Simulation summary

Compound	Space group	measured	Theory	Incompressibility [GPa]
ZrTaC2	P4/mmm	-	PET-OMAD-S (machine-learned potential)	262
Ga3In3N4Sb2	Cm, #8	-	PET-MAD-S 1.6+D3(BJ) (machine-learned potential)	90
HgZn3STe3	P3m1, #156	-	PET-OMat-S (machine-learned potential)	42
Al2CuB6	C2/m, #12	-	MACE-MPA-0 (machine-learned potential)	189
wurtzite BP	P6_3mc, #186	BP (zinc blende, F-43m): bulk modulus 173 GPa (elastic measurements)	MACE-MPA-0 (machine-learned potential)	146
As2Sn2O7	Fd-3m	-	MACE-MPA-0 (machine-learned potential)	153
MnCo3PtNi3	P-4m2	-	MACE-MPA-0 (machine-learned potential)	185
NbTa2N3	P-6m2, #187	-	PET-OMAD-S (machine-learned potential)	309
Ca2Sb	I4/mmm, #139	-	DFT (PBEsol)	37
HgMg2SeTe2	I-4m2, #119	-	DFT (PBEsol)	41
face-centered cubic Pd	-	bulk modulus 187 GPa (fcc, 298 K, annealed)	DFT (PBE)	171
γ-Si3N4	Fd-3m	bulk modulus 303.4 GPa (cubic spinel (gamma), ceramic, Brillouin scattering)	vdW-DF-cx	283
ZnCd2MgSe4	P1, #1	-	PET-OMat-S (machine-learned potential)	46
AlGa2P2As	P3m1, #156	-	GFN1-xTB (tight binding)	64
Y2GaBAs4	Pm, #6	-	PET-MAD-S 1.6 (machine-learned potential)	73
InSc2YN4	R3m, #160	-	MACE-MPA-0+D3(BJ) (machine-learned potential)	184
Hf4CN2	Cccm, #66	-	PET-OMat-S (machine-learned potential)	217
GaAuScEr	F-43m, #216	-	PET-OMat-S (machine-learned potential)	82
ZrNiF6	Fm-3m, #225	-	PBE+U	79
2H-GaSb	-	GaSb (zincblende, F-43m): bulk modulus 57.8 GPa	PET-MAD-S 1.6+D3(BJ) (machine-learned potential)	52
antifluorite K2Se	-	-	DFT (PBEsol)	17
GaN	P6_3/mmc, #194	GaN (wurtzite, P63mc): bulk modulus 195 GPa	PET-OMAD-S (machine-learned potential)	215
FeHgBa2S4	P4/mmm, #123	-	DFT (PBEsol)	38
Ba2SrHf3O9	P4/mmm	-	MACE-MPA-0 (machine-learned potential)	161
Zn3V	Pm-3m, #221	-	DFT (PBEsol)	135
zinc-blende CdSe	F-43m, #216	CdSe (P63mc): bulk modulus 54 GPa (polycrystal, 298 K)	DFT (PBEsol)	52
2H-WS2	-	bulk modulus 61 GPa	DFT (LDA)	75
Cu5AgPt2	Cmmm, #65	-	EAM (force field)	132
AcN	P6_3mc, #186	-	DFT (r2SCAN)	80
MgZn3O4	R-3m	-	DFT (PBE)	161
NbHfSr2O6	P4/mmm, #123	-	MACE-MPA-0 (machine-learned potential)	162
Au3RbSe2	P-3m1, #164	-	MACE-MPA-0 (machine-learned potential)	9